{"compound": "Ta4GaC2As", "space_group": "P-6m2", "method": "DFT (r2SCAN)", "intrinsic resistivity at 300 K [μΩ·cm]": 19.5}
{"compound": "trigonal PbSn2Se3", "space_group": "P-3m1", "method": "PET-OMAD-S (machine-learned potential)", "bulk elastic modulus [GPa]": 48}
{"compound": "tetragonal Au2AgZn", "space_group": "P4/mmm", "system": "under an applied pressure of 6 GPa", "method": "DFT (PBEsol)", "DOS within ~0.2 eV of EF [states/eV per atom]": 0.261, "average Fermi velocity [10⁵ m/s]": 10.91}
{"compound": "tetragonal Ag2GaScS4", "space_group": "I-4", "method": "DFT (PBEsol)", "elastic constant C13 [GPa]": 63.51, "elastic constant C33 [GPa]": 86.84, "elastic constant C44 [GPa]": 15.34, "ν (Hill average)": 0.410, "aggregate compressional wave velocity VP [km/s]": 4.477, "transverse acoustic velocity vT in polycrystalline form [km/s]": 1.747}
{"compound": "trigonal Cd2MnCl6", "space_group": "P-31m", "method": "r2SCAN+rVV10", "D_calc [g/cm³]": 3.787, "mean distance to the closest neighbouring atom [angstrom]": 2.563, "lattice parameter a [angstrom]": 6.541, "cell length c [angstrom]": 5.827, "average bond length from Cl to its 3 closest atoms [angstrom]": 2.603}
{"compound": "NiMn", "space_group": "R-3m", "method": "PET-OMat-S (machine-learned potential)", "volume [Å^3/atom]": 10.7, "experiment": "NiMn (P4/mmm): volume 11.89 Å³/atom (diffraction)"}
{"compound": "tetragonal YSbSe", "space_group": "I4/mmm", "method": "optB88-vdW", "DOS within ~0.2 eV of EF [states/eV per atom]": 0.091}
{"compound": "tetragonal SrPtGa3", "space_group": "I4mm", "method": "DFT (PBEsol)", "lowest q = 0 optical phonon frequency ν_opt (minus sign if imaginary) [1/cm]": 71.91, "phonon-induced electrical resistivity parallel to the basal plane at 300 K [μΩ·cm]": 17.10, "ρph(300 K) along c [μΩ·cm]": 24.09, "electron-phonon interaction constant lambda": 0.523, "300 K electron mean free path [nm]": 7.191}
{"compound": "B20 NiSi", "space_group": "P213", "method": "DFT (r2SCAN)", "DOS within ~0.2 eV of EF [states/eV per atom]": 0.312, "G_Hill [GPa]": 50.86, "Young's modulus (Voigt–Reuss–Hill average) [GPa]": 140.8, "elastic constant C11 [GPa]": 241.8, "elastic constant C12 [GPa]": 182.8, "elastic constant C44 [GPa]": 73.21, "experiment": "NiSi (Pnma): Young's modulus 132 GPa (average for polycrystalline thin film)"}
{"compound": "BP", "space_group": "P-6m2", "system": "-3% uniaxial strain along [1-100]", "method": "GFN1-xTB (tight binding)", "lowest q = 0 optical phonon frequency ν_opt (minus sign if imaginary) [1/cm]": -280.1}
{"compound": "Cd5Hg2S6Se", "space_group": "Imm2", "method": "DFT (PBEsol)", "lowest q = 0 optical phonon frequency ν_opt (minus sign if imaginary) [1/cm]": 20.62}
{"compound": "cubic Ba2AuP", "space_group": "Fm-3m", "method": "DFT (PBEsol)", "elastic constant C44 [GPa]": 21.84, "ν (Hill average)": 0.260, "aggregate compressional wave velocity VP [km/s]": 3.286, "transverse acoustic velocity vT in polycrystalline form [km/s]": 1.871, "ΘD (elastic) [K]": 201.0}
{"compound": "Ta8Ir", "space_group": "I4/mmm", "method": "DFT (PBEsol)", "remark": "without LO-TO splitting", "ω_max(Γ) [1/cm]": 176}
{"compound": "monoclinic Sn5Se6", "space_group": "C2/m", "method": "DFT (r2SCAN)", "DOS within ~0.4 eV of EF [states/eV per atom]": 0.381}
{"compound": "NbIrPb", "space_group": "F-43m", "method": "optB88-vdW", "formation energy [eV atom⁻¹]": -0.08}
{"compound": "trigonal Ga4Te3Se", "space_group": "P3m1", "method": "DFT (LDA)", "formation energy [eV atom⁻¹]": -0.35}